DFT results

crystal	space group	functional	remark	largest atomic moment [μB]	magnetisation [T]	lead of parallel spins over the best other order [meV per magnetic atom]	experiment
monoclinic F5Mn2	P2_1	r²SCAN+U+rVV10	-	4.14	1.23	2	-
Li2MgMn3O8	R-3m	r²SCAN+U	the magnetic order is undecided	2.65	0.00	0.0	Li2MgMn3O8 (P4332): net moment 0.643 μB/atom (roughly, at 1.8 K, by magnetisation measurements, on a polycrystal); Li2MgMn3O8 (cation-ordered cubic spinel, P4332): ordered moment 3 μB (powder, for Mn, 1.8 K, SQUID magnetisation isotherm up to 7 T)